{"compound": "MgMnScO4", "space_group": "P212121", "method": "r2SCAN+U", "calculated minimum vertical gap between the valence and conduction bands [eV]": 1.93}
{"compound": "BaCdOS", "space_group": "I-4m2", "method": "DFT-HSE06", "calculated minimum vertical gap between the valence and conduction bands [eV]": 2.73}
{"compound": "barite-type PbCrO4", "method": "DFT-HSE06", "calculated minimum vertical gap between the valence and conduction bands [eV]": 2.96, "experiment": "PbCrO4 (monazite, monoclinic P21/n, P21/c): band gap = 2.3 eV (optical absorption)"}
{"compound": "Ba2CrS4", "space_group": "Pnma", "method": "DFT-r2SCAN", "calculated minimum vertical gap between the valence and conduction bands [eV]": 0.68}
{"compound": "GeRuO4", "space_group": "P-421m", "method": "DFT-r2SCAN", "calculated minimum vertical gap between the valence and conduction bands [eV]": 0.83}
{"compound": "Ca2RuH6", "space_group": "Fm-3m", "method": "r2SCANh", "calculated minimum vertical gap between the valence and conduction bands [eV]": 3.67, "density [g/cm3]": 3.36, "energy relative to competing phases [meV atom⁻¹]": -285, "experiment": "density = 3.32 g/cm³ (fluorite-type metal lattice)"}
{"compound": "BiTiOsO6", "space_group": "R3", "method": "DFT-HSE06", "calculated minimum vertical gap between the valence and conduction bands [eV]": 1.88, "density [g/cm3]": 7.78, "energy relative to competing phases [meV atom⁻¹]": 127}
{"compound": "orthorhombic LaYO3", "method": "DFT-HSE06", "calculated minimum vertical gap between the valence and conduction bands [eV]": 6.33, "calculated fundamental gap including spin–orbit effects [eV]": 6.31}
{"compound": "Rb3AgO(NO3)F", "space_group": "P-6", "method": "DFT-HSE06", "calculated minimum vertical gap between the valence and conduction bands [eV]": 1.99}
{"compound": "Rb2(NH2)Cl", "space_group": "Pbcm", "method": "r2SCAN+rVV10", "calculated minimum vertical gap between the valence and conduction bands [eV]": 3.19}
{"compound": "Ca3NbO5", "space_group": "P21/c", "method": "DFT-HSE06", "calculated minimum vertical gap between the valence and conduction bands [eV]": 2.08, "density [g/cm3]": 4.13}
{"compound": "Cu2ZrRuO6", "space_group": "Ibca", "method": "r2SCAN+U", "calculated minimum vertical gap between the valence and conduction bands [eV]": 1.59}
{"compound": "O1-NiO2", "space_group": "P-3m1", "method": "DFT-HSE06", "calculated minimum vertical gap between the valence and conduction bands [eV]": 2.75}
{"compound": "CaSi2B2O8", "space_group": "P-1", "method": "DFT-HSE06", "calculated minimum vertical gap between the valence and conduction bands [eV]": 8.40}
{"compound": "YTaF8", "space_group": "P-1", "method": "HSE06+D3", "calculated minimum vertical gap between the valence and conduction bands [eV]": 7.46, "density [g/cm3]": 5.49}
{"compound": "Be4BC2N", "space_group": "R-3m", "method": "DFT-HSE06", "calculated minimum vertical gap between the valence and conduction bands [eV]": 2.15}